Th2Zn17-type Pr2Fe17 (R-3m): calculated and measured properties

Volume. Calculations give 14.27 Å³/atom with r2SCAN meta-GGA. In the lab it is 13.95 Å³/atom (diffraction).

Density. Calculations give 7.54 g/cm³ with r2SCAN meta-GGA. In the lab it is 7.711 g/cm³ (Th2Zn17 type, X-ray density) and 7.71 g/cm³ (Th2Zn17 type, X-ray density).